DFT results

## Zn4HgTe5 (Imm2, orthorhombic)
Stillinger-Weber (force field) results
remark: without LO-TO splitting
top optical phonon: 275 cm-1

## NiW2 (Fm-3m, cubic)
PET-OMat-S (machine-learned potential) results
remark: without LO-TO splitting
top optical phonon: 199 cm-1

## CoCl2, atomically thin sheet, uniaxial Δa/a_0 = +1.5%, with a the shortest lattice vector
SevenNet-0 (machine-learned potential) results
remark: without LO-TO splitting
top optical phonon: 226 cm-1

## cubic ReO3, +1.5% (110) biaxial strain
PET-OMat-S (machine-learned potential) results
remark: without LO-TO splitting
top optical phonon: 679 cm-1

## AuBr (P42/ncm, tetragonal), uniaxially strained by +1% along [100]
PBE+D3(BJ) results
remark: without LO-TO splitting
top optical phonon: 240 cm-1

## Mg2AsI (R3m, rhombohedral), +3% (0001) biaxial strain
DFT (LDA) results
remark: without LO-TO splitting
top optical phonon: 342 cm-1

## PtSe2, atomically thin sheet
DFT-PBEsol results
remark: without LO-TO splitting
top optical phonon: 230 cm-1

## alpha-Ga, -2.4% (001) biaxial strain
RPBE results
remark: without LO-TO splitting
top optical phonon: 223 cm-1
experimental value: unstrained Ga (Cmce): highest zone-centre phonon = 246 cm⁻¹ (Raman scattering)

## Cs2CdSnBr2Cl4 (I4/mmm, tetragonal)
PET-MAD-S 1.6 (machine-learned potential) results
remark: without LO-TO splitting
top optical phonon: 242 cm-1

## Ni4AgPdSn2 (R3m)
PET-OMat-S (machine-learned potential) results
remark: without LO-TO splitting
top optical phonon: 199 cm-1

## NbSe2, atomically thin sheet
DFT-PBE results
remark: without LO-TO splitting
top optical phonon: 285 cm-1

## ZnO (F-43m, cubic), -1.5% (110) biaxial strain
Tersoff (force field) results
remark: without LO-TO splitting
top optical phonon: 702 cm-1
experimental value: unstrained ZnO (P63mc): highest zone-centre phonon = 551.7 cm⁻¹ (single crystal, 10 K, inelastic neutron scattering)

## TiGe (F-43m, cubic), cell parameters taken from SnGe
DFT-PBEsol results
remark: without LO-TO splitting
top optical phonon: 192 cm-1

## CoCu (P-6m2, hexagonal)
MACE-MPA-0 (machine-learned potential) results
remark: without LO-TO splitting
top optical phonon: 245 cm-1

## CdTe, uniaxially strained by -0.5% along [111]
bond-order (force field) results
remark: without LO-TO splitting
top optical phonon: 185 cm-1
experimental value: unstrained CdTe (F-43m): highest zone-centre phonon = 141 cm⁻¹ (Raman scattering)

## In2PAs (P-4m2, tetragonal)
DFT-r2SCAN results
remark: without LO-TO splitting
top optical phonon: 318 cm-1

## Co3NiCu4 (C2)
MACE-MPA-0 (machine-learned potential) results
remark: without LO-TO splitting
top optical phonon: 248 cm-1

## Mg2ZnO3 (P-3m1, trigonal), uniaxially strained by -0.8% along [0001]
DFT-r2SCAN results
remark: without LO-TO splitting
top optical phonon: 638 cm-1

## hexagonal diamond Si (P63/mmc, hexagonal), -0.5% (10-10) biaxial strain
SCC-DFTB (tight binding) results
remark: without LO-TO splitting
top optical phonon: 510 cm-1
experimental value: unstrained Si (4-layer polytype, P63/mmc): highest zone-centre phonon = 516 cm⁻¹ (powder, Raman at room temperature)

## TaTi2Co6 (C222, orthorhombic)
EAM (force field) results
remark: without LO-TO splitting
top optical phonon: 315 cm-1

## CuGaPCl (R3m, rhombohedral)
DFT-PBE results
remark: without LO-TO splitting
top optical phonon: 385 cm-1

## Al4PAs3 (Pmm2, orthorhombic)
GFN1-xTB (tight binding) results
remark: without LO-TO splitting
top optical phonon: 404 cm-1

## Heusler TiFe2Sn, -0.8% (001) biaxial strain
DFT-PBEsol results
remark: without LO-TO splitting
top optical phonon: 280 cm-1

## sinoite (Si2N2O), at 15 GPa
DFT-PBE results
remark: without LO-TO splitting
top optical phonon: 1055 cm-1